## Au₂Al₂SeTe₃ in No. 5
SG4 results
volume: 27.8 Å³ per atom

## HfSiO₄ in No. 216, [110] axis strained uniaxially by -2.4%
PBEsol results
volume: 22.9 Å³ per atom
experiment: unstrained HfSiO4 (I41/amd): volume = 10.73 Å³/atom (diffraction)

## Ge₃Si₄C₃ in No. 8
PET-OMAD-S (machine-learned potential) results
volume: 14.2 Å³ per atom

## Zn4Sn3SiP8 in C2, +2.4% biaxial strain in the (001) plane
PBEsol results
volume: 22.1 Å³ per atom

## Sc₄ZrNi₅ in No. 123
r2SCAN results
volume: 15.8 Å³ per atom

## Zr2Au4Mg3 in P-3m1
r2SCAN results
volume: 19.1 Å³ per atom

## Ca7Bi3O2 in I4/mmm
PBEsol results
volume: 24.6 Å³ per atom

## Fe2PtNi9 in P4/mmm
EAM (force field) results
volume: 11.2 Å³ per atom

## Ba2SrSn2O7 in I4/mmm, at 15 GPa
PBEsol results
volume: 13.6 Å³ per atom

## HfZrZn₄ in No. 71
r2SCAN results
volume: 16.7 Å³ per atom

## In₂Al₂P₃Sb in No. 8
GAM results
volume: 25.5 Å³ per atom

## Ga₂ScAl₃N₄P₂ in No. 8
MACE-MPA-0 (machine-learned potential) results
volume: 14.7 Å³ per atom